AlCo6P4 (space group P-6m2) by PET-OMat-S (machine-learned potential) -> incompressibility 206 GPa
Zn$_2$SeTe (space group R3m) by PET-OMat-S+D3(BJ) (machine-learned potential) -> incompressibility 53 GPa
Cu$_2$ZnHfO$_4$ (space group P$\bar{3}$m1) by MACE-MPA-0 (machine-learned potential) -> incompressibility 141 GPa
Sn$_3$Si (space group P$\bar{4}$m2) by r2SCAN -> incompressibility 52 GPa
antifluorite Rb2O (space group Fm-3m) by CHGNet 0.3.0 (machine-learned potential) -> incompressibility 53 GPa
LiPtIn$_2$ (space group Fm$\bar{3}$m) by vdW-DF -> incompressibility 67 GPa
In$_2$TeSe (space group R3m) by PBE+D3(BJ) -> incompressibility 25 GPa
B$_2$AsSb (space group P$\bar{4}$m2) by PBEsol -> incompressibility 120 GPa
MgO by PBEsol -> incompressibility 161 GPa; vs experiment: bulk modulus = 160 GPa (periclase, isothermal)
In6PAs3Sb2 (space group P3m1) by PET-MAD-S 1.6 (machine-learned potential) -> incompressibility 52 GPa
Pt by LDA -> incompressibility 303 GPa; vs experiment: bulk modulus = 280 GPa
Cu$_2$InAlO$_4$ (space group P$\bar{3}$m1) by PBE -> incompressibility 138 GPa
Hf$_2$SSe$_3$ (space group P$\bar{3}$m1), P-3m1 order with 25% unlike pairs by PET-OMat-S+D3(BJ) (machine-learned potential) -> incompressibility 39 GPa
CoCaCr$_4$O$_8$ (space group F$\bar{4}$3m) by rigid-ion Morse (force field) (remark: not the ground state) -> incompressibility 171 GPa
Nb$_7$V (space group P2/m) by PET-OMAD-S (machine-learned potential) -> incompressibility 149 GPa
Ba2RuNbO6 (space group P4/mmm) by SevenNet-l3i5 (machine-learned potential) -> incompressibility 158 GPa
CoPt$_3$Ge$_4$ (space group Pm) by SevenNet-l3i5 (machine-learned potential) -> incompressibility 141 GPa
Ag$_2$InSb (space group P4/mmm) by PET-OMat-S (machine-learned potential) -> incompressibility 58 GPa
GaAl$_2$P$_3$ (space group P3m1) by PBEsol -> incompressibility 86 GPa
ScAlO$_3$ (space group C2/m) by MACE-MPA-0 (machine-learned potential) -> incompressibility 160 GPa; vs experiment: ScAlO3 (Pnma): bulk modulus = 218 GPa (isothermal equation of state from diffraction to 5.2 GPa)
TaSbO$_5$ (space group Amm2) by MACE-MPA-0+D3(BJ) (machine-learned potential) -> incompressibility 189 GPa
MgZn$_3$Se$_4$ (space group Pm$\bar{3}$m) by PBE -> incompressibility 68 GPa
YSb (space group P6$_3$/mmc) by PET-OMat-S (machine-learned potential) -> incompressibility 57 GPa; vs experiment: YSb (Fm-3m): bulk modulus = 58 GPa (synchrotron powder X-ray diffraction under pressure)
PbSi$_5$C$_6$ (space group P3m1) by PET-OMAD-S+D3(BJ) (machine-learned potential) -> incompressibility 196 GPa
YGe$_2$NbO$_8$ (space group I$\bar{4}$) by PBE -> incompressibility 180 GPa
Cd3S2Se (space group I-4m2) by PET-OMat-S (machine-learned potential) -> incompressibility 50 GPa
ZrSi$_4$CGe$_4$ (space group Imm2) by MACE-MPA-0 (machine-learned potential) -> incompressibility 76 GPa
ScYN$_2$ (space group P4/mmm) by RPBE -> incompressibility 166 GPa
RhPtO$_4$ (space group Cmmm) by SevenNet-0 (machine-learned potential) -> incompressibility 229 GPa
Ba$_2$ZrHfO$_6$ (space group Fm$\bar{3}$m), on the lattice of Ba2ZrTiO6 by PBEsol -> incompressibility 222 GPa
Sc$_2$GaN$_3$ (space group Immm), on the lattice of Sc2InN3 by PBE -> incompressibility 130 GPa
B2 RuGa (space group Pm-3m) by SevenNet-l3i5 (machine-learned potential) -> incompressibility 200 GPa